Simulation summary

Formula; Symmetry; Case; experimental value; Functional; Remark; Result
alpha2-Ti₃Ga; -; under biaxial strain of +1.5% in the (0001) plane; -; PBEsol; without LO-TO splitting; ω_max(Γ) 275 cm^-1
Al₅PAs₂Sb₂; R3m; -; -; r²SCAN; -; formation energy per atom -0.44 eV per atom
Ge7C; P3m1; -; -; WC; doubtful: it includes the strain energy of another functional's geometry; formation energy per atom 0.35 eV per atom
Mg₂ZnO₃; Immm; under biaxial strain of -1.6% in the (010) plane; -; PBEsol; -; static k value 13.4
γ-Si3N4; Fd-3m; -1.5% biaxial strain in the (001) plane; Si3N4 (amorphous): electron mass = 0.5 m_e (film, approximate value); r2SCAN+D3(BJ); -; electron band mass 0.38 m_0
NiCu4; C2/m; -3% biaxial strain in the (001) plane; -; WC; -; V/N 10.8 Å³/atom
MnSe₂O₆; P2₁/c; +3% strain applied along the [001] axis; -; LAK; doubtful; electron band mass 1.14 m_0
In₇N₂P₃As₂; Cm; -; -; GFN1-xTB (tight binding); -; V/N 23.5 Å³/atom
AgCaP; P-62m; -; volume = 19.93 Å³/atom (diffraction); r²SCAN; -; V/N 19.9 Å³/atom
rock-salt chromium nitride; Fm3̄m; -; "ordered moment = 2.4 μB (for Cr, in the orthorhombic phase below the Néel point, by neutron diffraction); CrN (Fm-3m): Poisson's ratio = 0.22 (film)"; PBE; not the ground state; "C12 119.5 GPa; C44 88.92 GPa; largest local magnetic moment (spin contribution) 2.168 μ_B; Hill-averaged Poisson ratio 0.285; polycrystalline P-wave velocity 7.394 km s⁻¹; transverse wave speed cT in a polycrystalline solid 4.056 km s⁻¹"
Ga3AlN4; R-3m; -; -; PBEsol; -; "ρ 6.652 g/cm3; average nearest-neighbor distance ⟨dNN⟩ 2.081 angstrom; a 2.954 angstrom; lattice constant c 28.96 angstrom; ⟨d⟩ from the Ga site to its 6 NNs 2.102 angstrom"
PbGe₃Si₂N₈; Pm; -3.6% strain applied along the [010] axis; -; GLLB-SC; -; computed minimum vertical band gap 2.130 eV
Hf₂Ti₇; Amm2; +2% strain applied along the [100] axis; -; PET-OMat-S (machine-learned potential); -; V/N 18.6 Å³/atom
beta-brass (CuZn); -; -; volume = 12.77 Å³/atom (diffraction); LDA; -; V/N 11.9 Å³/atom
NaAg₂AsS₄; I4̄2m; -; -; SevenNet-l3i5 (machine-learned potential); -; formation energy per atom -0.32 eV per atom
VTa2NbO8; Cmmm; -1% biaxial strain in the (010) plane; -; rSCAN; -; net magnetic moment μ 0.29 μB per atom
NiCu₇In₄; P3̄m1; -; -; PET-OMat-S (machine-learned potential); -; formation energy per atom 0.04 eV per atom
Sn4S5Se3; Pm; Pm order with 54% unlike pairs; -; PBE+D3(BJ); -; energy relative to the Pm ordering with 50% unlike pairs 0.134 meV atom⁻¹
VFeBi; F-43m; -; -; AM05; -; K0 157 GPa
wurtzite manganese mononitride; -; under biaxial strain of -1% in the (0001) plane; -; CHGNet 0.3.0 (machine-learned potential); -; "strain energy Es 0.504 meV atom⁻¹; mean biaxial stress (tension positive) -0.933 GPa"
B20 CoSi; P213; -; -; AM05; -; V/N 10.5 Å³/atom
GeSSe; -; sheet; -; PBEsol; -; "a 3.483 angstrom; average nearest-neighbor distance ⟨dNN⟩ 2.464 angstrom; vertical height h between the lowest and highest atoms 2.893 angstrom; minimum distance from S to its nearest neighbors 2.435 angstrom; largest S–ligand distance in the first coordination shell 2.435 angstrom"
MoNi; P4/mmm; under biaxial strain of +1.6% in the (001) plane; -; r²SCAN; -; "a 2.665 angstrom; lattice constant c 3.695 angstrom; ρ 9.788 g/cm3; average nearest-neighbor distance ⟨dNN⟩ 2.639 angstrom; minimum distance from Ni to its nearest neighbors 2.639 angstrom; largest Ni–ligand distance in the first coordination shell 2.665 angstrom"
Ti2NbN3; P-3m1; +2.4% biaxial strain in the (0001) plane, other dimensions held; -; rSCAN; -; N(E) within ~0.2 eV of EF 0.498 states/eV per atom
MgZnSi2O6; Cm; -; -; rigid-ion Morse (force field); -; V/N 10.0 Å³/atom
Sb₂GaP₃; P6̄m2; -; -; MACE-MPA-0 (machine-learned potential); -; V/N 25.8 Å³/atom
RbMnBi; P4/nmm; -; -; r²SCAN; -; net magnetic moment μ 0.00 μB per atom
MgZnSSe; P3m1; under biaxial strain of +2% in the (0001) plane; -; HSE06@PBE; -; computed Eg 2.54 eV
PtNi₃Al₄; P4/mmm; -; -; SevenNet-0 (machine-learned potential); -; formation energy per atom -0.74 eV per atom
RbKBrI; P4/mmm; -; -; PBE+D3; -; electron band mass 0.36 m_0
GaAl₂P₂As; Imm2; +1.5% shear, axes [001] and [100]; -; CHGNet 0.3.0+D3(BJ) (machine-learned potential); -; minimum optical phonon frequency ω_min at the Γ point (imaginary modes negative) 34.66 cm^-1
TaBGe₂; P3m1; -; -; PET-OMat-S (machine-learned potential); without LO-TO splitting; ω_max(Γ) 496 cm^-1